DFT results

Calculations on ZnBi$_2$ (space group P$\bar{3}$m1, #164) ([1$\bar{1}$00]–[0001] shear strain: +1.8%) with HSE06 yield a mean Fermi velocity of 8.260 10⁵ m/s. Calculations on trinickel aluminide (space group Cmmm, #65) with PBEsol (remark: doubtful) yield a mean Fermi velocity of 2.265 10⁵ m/s. With AM05, we obtain for Y2IrZn (space group P4/mmm) (remark: doubtful) a mean Fermi velocity of 5.248 10⁵ m/s. Calculations on BaSrRhGe (space group R3m, #160) (-3% (0001) biaxial strain, out-of-plane dimension fixed) with r²SCAN (remark: doubtful) yield a mean Fermi velocity of 2.666 10⁵ m/s. With LDA, we obtain for polonium (space group P3$_2$21, #154) (remark: doubtful: it relaxed to a cell whose proportions differ from the given one's by over 8%) a mean Fermi velocity of 9.833 10⁵ m/s. With r²SCAN, we obtain for RuPd$_3$ (space group Pm$\bar{3}$m, #221) (remark: doubtful) a mean Fermi velocity of 3.453 10⁵ m/s. Calculations on AgSnBi (space group I4mm, #107) with r2SCAN+rVV10 (remark: doubtful) yield a mean Fermi velocity of 8.626 10⁵ m/s. With TPSS, we obtain for Ag$_2$NiAu (space group P4/mmm, #123) (at 4.5 GPa) a mean Fermi velocity of 4.773 10⁵ m/s. Calculations on Sc2OsNi (space group P4/mmm) with HSE06 yield a mean Fermi velocity of 5.616 10⁵ m/s, a shear modulus (Hill average) of 71.92 GPa, a Young's modulus (Hill average) of 183.5 GPa, an elastic constant C11 of 267.5 GPa, an elastic constant C12 of 80.24 GPa and an elastic constant C13 of 74.03 GPa. Calculations on β-CoGa with SCAN yield a mean Fermi velocity of 2.576 10⁵ m/s. With SG4, we obtain for La2AgHg (space group Fm-3m) a mean Fermi velocity of 3.763 10⁵ m/s, a shear modulus (Hill average) of 13.96 GPa, a Young's modulus (Hill average) of 38.73 GPa, an elastic constant C11 of 64.20 GPa, an elastic constant C12 of 53.64 GPa and an elastic constant C44 of 26.12 GPa. With PBEsol, we obtain for Ni (space group Im-3m) a mean Fermi velocity of 2.476 10⁵ m/s, a spin polarisation near the Fermi level of -61.62 %, a largest spin moment on one atom of 0.551 μB and an energy relative to the fcc structure of 100.7 meV/atom. Experiment gives Ni (Fm-3m) an ordered moment of 0.62 μB (for Ni, neutron scattering). Calculations on CrS (space group P63/mmc) with r²SCAN (remark: not the ground state; doubtful) yield a mean Fermi velocity of 2.822 10⁵ m/s. With r²SCAN, we obtain for RuCuPtAl (space group F$\bar{4}$3m, #216) a mean Fermi velocity of 3.423 10⁵ m/s and a spin polarisation near the Fermi level of -48.28 %. With r²SCAN, we obtain for B11 TiAg (space group P4/nmm) (-0.8% uniaxial strain along [110]) (remark: doubtful) a mean Fermi velocity of 4.076 10⁵ m/s. With revTPSS, we obtain for Ba$_2$IrAu (space group R3m, #160) ((0001) biaxial strain, ε = +2.4%) a mean Fermi velocity of 2.083 10⁵ m/s. Calculations on PbZnTe$_2$ (space group Amm2, #38) with HSE06 (remark: doubtful) yield a mean Fermi velocity of 5.984 10⁵ m/s. With PBEsol, we obtain for CsCl-type IrAl (remark: doubtful) a mean Fermi velocity of 4.157 10⁵ m/s. Calculations on TiRh$_3$ (space group Pm$\bar{3}$m, #221) ((110) biaxial strain, ε = +2.4%) with MVS yield a mean Fermi velocity of 3.827 10⁵ m/s. With r²SCAN, we obtain for iron monosilicide (space group Pm$\bar{3}$m, #221) (-0.5% strain applied along the [001] axis) (remark: doubtful) a mean Fermi velocity of 1.514 10⁵ m/s. With MN15-L, we obtain for α-tantalum hemicarbide (remark: doubtful) a mean Fermi velocity of 4.538 10⁵ m/s. With LAK, we obtain for Ru$_2$CuAl (space group P2/m, #10) (remark: doubtful) a mean Fermi velocity of 3.043 10⁵ m/s. Calculations on ZrIr$_2$Co (space group P4/mmm, #123) ((100) biaxial strain, ε = -2.4%) with PBEsol yield a mean Fermi velocity of 4.114 10⁵ m/s, an energy relative to the unstrained cell of 23.53 meV/atom and a mean in-plane stress, positive in tension of -11.07 GPa. Calculations on WNiCoCu (space group F$\bar{4}$3m, #216) (in the WRhCoCu lattice) with WC yield a mean Fermi velocity of 2.257 10⁵ m/s and a spin polarisation near the Fermi level of -18.76 %. With r²SCAN, we obtain for PdTe (space group P63mc) (remark: doubtful) a mean Fermi velocity of 5.576 10⁵ m/s. With AM05, we obtain for MgPd$_2$Ag (space group Fm$\bar{3}$m, #225) (remark: doubtful) a mean Fermi velocity of 9.506 10⁵ m/s. With rSCAN, we obtain for α-Ti (space group P63/mmc) (+6.75% shear strain between [0001] and [11-20]) a mean Fermi velocity of 2.920 10⁵ m/s, an energy relative to the unstrained cell of 12.63 meV/atom and a shear stress of 3.355 GPa. Calculations on CdGa$_3$ (space group Cmmm, #65) (-2% strain applied along the [010] axis) with r²SCAN (remark: doubtful) yield a mean Fermi velocity of 12.65 10⁵ m/s and an energy relative to the unstrained cell of 1.289 meV/atom. With BEEF-vdW, we obtain for Au$_2$AgSn (space group R3m, #160) (remark: doubtful) a mean Fermi velocity of 9.284 10⁵ m/s. With PBEsol, we obtain for Cu3Au-type Ni$_3$Sn (+1.2% strain applied along the [001] axis) a mean Fermi velocity of 1.505 10⁵ m/s, an energy relative to the unstrained cell of 0.923 meV/atom and a uniaxial stress, positive in tension of 2.096 GPa. Calculations on B19 VPt (space group Pmma, #51) (+2.4% strain applied along the [100] axis) with LDA yield a mean Fermi velocity of 3.232 10⁵ m/s, an energy relative to the unstrained cell of 9.982 meV/atom and a uniaxial stress, positive in tension of 9.405 GPa. With PBEsol, we obtain for Ti$_2$MoPt (space group P4/mmm, #123) (remark: doubtful) a mean Fermi velocity of 3.196 10⁵ m/s.